Simulation summary

Q: What does r²SCAN give for Pb3SnCs4Sb4 [P3m1, no. 156]?
A: The average volume per atom is 43.0 Å3/atom.

Q: What does r2SCAN-L give for ordered Ta1.5Nb0.5W [P4/mmm, no. 123]?
A: The average volume per atom is 17.4 Å3/atom.

Q: What does SevenNet-0 (machine-learned potential) give for CoMn [Pm-3m, no. 221]?
A: The average volume per atom is 10.8 Å3/atom.

Task: estimate the OFR2 result for Cd4MgSe2Te3 [R3m, no. 160].
Answer: average volume per atom 31.5 Å3/atom

Task: estimate the GGA-PBEsol result for NiPt2Au9 [C2/m].
Answer: average volume per atom 16.1 Å3/atom

Q: What does r²SCAN give for HfTaNb2N4 [P4mm]?
A: The average volume per atom is 10.9 Å3/atom.

Task: estimate the SevenNet-0 (machine-learned potential) result for Sn2NbTiAs2 [P4mm, no. 99].
Answer: average volume per atom 19.7 Å3/atom

Q: What does r2SCAN+rVV10 give for Mg2BrI3 [Pm] (+3% uniaxial strain along [010])?
A: The average volume per atom is 33.1 Å3/atom.

Task: estimate the r²SCAN result for Zn3Au [P6_3/mmc, no. 194].
Answer: average volume per atom 14.8 Å3/atom
As measured, Zn3Au (Pm-3n) has a volume of 15.43 Å³/atom (diffraction).

Task: estimate the TPSS result for Al3NPAs [P3m1, no. 156] (pressure: 8 GPa).
Answer: average volume per atom 16.5 Å3/atom

Q: What does DFT-LDA give for HgNaKTe2 [I-4m2, no. 119]?
A: The average volume per atom is 30.4 Å3/atom.

Task: estimate the GGA-PBEsol result for CuYSn [P63mc].
Answer: average volume per atom 20.8 Å3/atom

Task: estimate the SevenNet-0 (machine-learned potential) result for BiTaLu2O8 [C2, no. 5].
Answer: average volume per atom 12.6 Å3/atom

Task: estimate the GFN1-xTB (tight binding) result for Ge3Si3C2 [Pmm2] (at 6 GPa).
Answer: average volume per atom 16.3 Å3/atom

Q: What does r2SCAN+rVV10 give for Al2CuIr [Fm-3m, no. 225]?
A: The average volume per atom is 13.2 Å3/atom.

Q: What does rVV10 give for BiPTe [C2/m, no. 12] (pressure: 1 GPa)?
A: The average volume per atom is 28.5 Å3/atom.

Q: What does GGA-PBEsol give for ordered ZnS0.25Se0.75 [P3m1, no. 156] (biaxially strained by -1.5% in the (0001) plane)?
A: The average volume per atom is 21.1 Å3/atom.

Task: estimate the GGA-PBEsol result for NbVO5 [P4/nmm] (at 3 GPa).
Answer: average volume per atom 12.9 Å3/atom

Q: What does PET-OMat-S (machine-learned potential) give for SnNi2In [P4/mmm, no. 123]?
A: The average volume per atom is 15.8 Å3/atom.

Task: estimate the DFT-LDA result for Al3RhCa2 [R-3m, no. 166].
Answer: average volume per atom 18.6 Å3/atom

Q: What does r²SCAN give for Cs2SnCl2Br2 [I4/mmm]?
A: The average volume per atom is 40.1 Å3/atom.

Task: estimate the GGA-PBEsol result for RhNaRb2I4Br2 [C2/m, no. 12] (pressure: 4 GPa).
Answer: average volume per atom 29.4 Å3/atom

Task: estimate the PET-OMat-S+D3(BJ) (machine-learned potential) result for rock salt sodium bromide [Fm-3m, no. 225].
Answer: average volume per atom 25.6 Å3/atom
Experiment gives it a volume of 26.64 Å³/atom (diffraction).

Task: estimate the r²SCAN result for BaCaSe2 [P63/mmc].
Answer: average volume per atom 30.9 Å3/atom

Q: What does HSE give for In2AlGaNAs3 [Cm]?
A: The average volume per atom is 21.6 Å3/atom.

Q: What does WC give for lanthanum trialuminide (LaAl3) [Pm-3m, no. 221]?
A: The average volume per atom is 21.5 Å3/atom.

Q: What does PET-OMat-S (machine-learned potential) give for Ge2N2O [Cmc2_1, no. 36] (biaxially strained by -0.8% in the (001) plane)?
A: The average volume per atom is 14.1 Å3/atom.
Measurements on unstrained Ge2N2O (Cmc21) find a volume of 13.68 Å³/atom (diffraction).

Task: estimate the r²SCAN result for ZrBi2SrO6 [R3, no. 146].
Answer: average volume per atom 15.9 Å3/atom

Q: What does Hartree-Fock give for GaZn2AgSe4 [I-42m, no. 121] (uniaxially strained by +1.2% along [110])?
A: The average volume per atom is 26.5 Å3/atom.

Task: estimate the GGA-PBEsol result for ScLiTe2 [P-3m1, no. 164].
Answer: average volume per atom 24.6 Å3/atom

Q: What does DFT-LDA give for β-Nb2N [P-31m]?
A: The average volume per atom is 13.0 Å3/atom.

Task: estimate the GGA-PBEsol result for Al2GaInN4 [Amm2, no. 38].
Answer: average volume per atom 11.9 Å3/atom